PBEsol predicts that In5BN4P2 in #156 has an a-axis length of 3.544 Å, a unit-cell parameter c of 18.05 Å, a density ρ of 5.945 g cm⁻³, a mean nearest-neighbour (NN) spacing of 2.075 Å, a shortest N nearest-neighbour distance of 1.543 Å and a maximum distance from N to its first-shell neighbors of 2.184 Å.

PBEsol predicts that rock-salt YS in Fm-3m has an a-axis length of 5.459 Å, a density ρ of 4.939 g cm⁻³ and a mean nearest-neighbour (NN) spacing of 2.730 Å. In experiments on it, a = 5.466 Å (NaCl type) and the density is 4.95 g/cm³ (cubic, theoretical density).

PBE+D3(BJ) predicts that W2Mo2S3Se5 in P3m1 (-1.6% biaxial strain in the (0001) plane) has an a-axis length of 3.179 Å, a unit-cell parameter c of 25.14 Å, a density ρ of 7.929 g cm⁻³, a mean nearest-neighbour (NN) spacing of 2.460 Å, a shortest W nearest-neighbour distance of 2.405 Å and a maximum distance from W to its first-shell neighbors of 2.527 Å.

PBEsol predicts that rhombohedral NiSe has an a-axis length of 9.838 Å, a unit-cell parameter c of 3.291 Å, a density ρ of 7.458 g cm⁻³ and a mean nearest-neighbour (NN) spacing of 2.341 Å. In the lab, it shows a = 10.007, c = 3.333 Å (millerite type) and a density of 7.114 g/cm³ (γ, millerite type, powder, X-ray).

PBE predicts that CuO in #131 (8 GPa) has an a-axis length of 2.885 Å, a unit-cell parameter c of 5.165 Å, a density ρ of 6.144 g cm⁻³, a mean nearest-neighbour (NN) spacing of 1.936 Å, a shortest O nearest-neighbour distance of 1.936 Å and a maximum distance from O to its first-shell neighbors of 1.936 Å. When CuO (monoclinic, C2/c) at ambient pressure is measured, the density is 6.45 g/cm³ (293 K).

PBEsol predicts that Li8GeO6 in P63cm has an a-axis length of 5.483 Å, a unit-cell parameter c of 10.71 Å, a density ρ of 2.669 g cm⁻³ and a mean nearest-neighbour (NN) spacing of 1.883 Å. Measurements on it find a = 5.501, c = 10.722 Å (diffraction).

r²SCAN predicts that SnGe3 in #156 has an a-axis length of 4.161 Å, a unit-cell parameter c of 6.882 Å, a density ρ of 5.416 g cm⁻³, a mean nearest-neighbour (NN) spacing of 2.514 Å, a shortest Ge nearest-neighbour distance of 2.470 Å and a maximum distance from Ge to its first-shell neighbors of 2.660 Å.

PBE predicts that ZrTi2V2N5 in Immm has an a-axis length of 3.031 Å, a cell length b of 4.305 Å, a unit-cell parameter c of 15.05 Å, a density ρ of 6.068 g cm⁻³, a mean nearest-neighbour (NN) spacing of 2.094 Å and a shortest Ti nearest-neighbour distance of 2.077 Å.

PBE+U predicts that GaVZn4O7 in #15 has an a-axis length of 3.257 Å, a cell length b of 5.668 Å, a unit-cell parameter c of 33.25 Å and a β angle of the conventional unit cell of 90.10 °.

PBEsol predicts that Sn2SiGeO8 in #47 (+1% (001) biaxial strain) has an a-axis length of 3.039 Å, a cell length b of 6.479 Å, a unit-cell parameter c of 6.512 Å, a density ρ of 6.037 g cm⁻³, a mean nearest-neighbour (NN) spacing of 1.918 Å and a shortest Si nearest-neighbour distance of 1.825 Å.

PBEsol predicts that HfZr2Cr in Pmmm (-3% biaxial strain in the (010) plane) has an a-axis length of 3.199 Å, a cell length b of 4.944 Å, a unit-cell parameter c of 4.731 Å, a density ρ of 9.163 g cm⁻³, a mean nearest-neighbour (NN) spacing of 2.856 Å and a shortest Cr nearest-neighbour distance of 2.856 Å.

PBEsol gives Ti2N2O in #36 (uniaxial strain ε = -1% along [100]) an a-axis length of 9.924 Å, a cell length b of 6.016 Å, a unit-cell parameter c of 5.443 Å, a density ρ of 2.856 g cm⁻³, a mean nearest-neighbour (NN) spacing of 1.841 Å and a shortest Ti nearest-neighbour distance of 1.807 Å.

PBE predicts that Cd2CaSrO4 in #123 has an a-axis length of 4.353 Å, a unit-cell parameter c of 6.636 Å, a density ρ of 5.500 g cm⁻³ and a mean nearest-neighbour (NN) spacing of 2.317 Å.

r2SCAN+rVV10 gives Si2C3 in R3m (at 1.5 GPa) an a-axis length of 2.768 Å, a mean nearest-neighbour (NN) spacing of 1.730 Å, a shortest Si nearest-neighbour distance of 1.769 Å and a maximum distance from Si to its first-shell neighbors of 2.363 Å.

r²SCAN gives GaLiSiO4 in #24 (3 GPa) an a-axis length of 6.728 Å, a cell length b of 6.410 Å, a unit-cell parameter c of 6.692 Å, a density ρ of 3.883 g cm⁻³, a mean nearest-neighbour (NN) spacing of 1.702 Å and a mean bond length between the Li site and its 4 nearest neighbours of 1.903 Å.

PBE predicts that Cd2Mg2SeTe3 in #38 (uniaxial strain ε = +1% along [001]) has an a-axis length of 4.549 Å, a cell length b of 9.109 Å, a unit-cell parameter c of 12.98 Å, a density ρ of 4.540 g cm⁻³, a mean nearest-neighbour (NN) spacing of 2.740 Å and a shortest Cd nearest-neighbour distance of 2.730 Å.